Mn5S4Se (R3m, rhombohedral), cell parameters taken from Cd5S4Se | DFT-PBEsol | maximum site-projected spin moment 4.427 μB
copper(II) sulphide (P42/mmc, tetragonal) | DFT-PBEsol | volume per atom 17.4 Å3/atom [lab value: CuS (P63/mmc): volume = 17.01 Å³/atom (diffraction)]